Computed values

We ran DFT-PBEsol on cubic BeO in Pm-3n (at 5 GPa) and found that its volume is 8 Å³/atom. Measurements on BeO (P63mc) at ambient pressure find a volume of 6.90 Å³/atom (diffraction).